Computed values

With SevenNet-0 (machine-learned potential), we obtain for orthorhombic Ag2MgSiTe4 in Fmm2, orthorhombic a volume per atom of 32.1 Å³ per atom.
Calculations on trigonal ordered Cd0.5Zn0.5O in P3m1, trigonal with MACE-MPA-0 (machine-learned potential) yield a volume per atom of 14.6 Å³ per atom.
With optB88-vdW, we obtain for hexagonal ordered W0.5Mo0.5Se2 in P-6m2, hexagonal a volume per atom of 21.5 Å³ per atom.
Calculations on monoclinic ZrHf2S6 in C2/m, monoclinic (-1% biaxial strain in the (001) plane) with PBE+D3(BJ) yield a volume per atom of 21.3 Å³ per atom.
With r2SCAN, we obtain for CaZnC2O6 in R-3 a volume per atom of 10.8 Å³ per atom.
With MACE-MPA-0 (machine-learned potential), we obtain for cubic Au6SbAsO8 in P23, cubic a volume per atom of 15.5 Å³ per atom.
Calculations on willemite-II silicon nitride (+0.8% uniaxial strain along [001]) with PET-MAD-S 1.6+D3(BJ) (machine-learned potential) yield a volume per atom of 9.5 Å³ per atom. Measurements on unstrained Si3N4 (P63/m) find a volume of 10.39 Å³/atom (200 K, diffraction).
With PBE+D3(BJ), we obtain for rhombohedral indium(III) telluride (In2Te3) in R-3m, rhombohedral (at 4.5 GPa) a volume per atom of 27.6 Å³ per atom. Measurements on In2Te3 (F-43m) at ambient pressure find a volume of 35.18 Å³/atom (diffraction).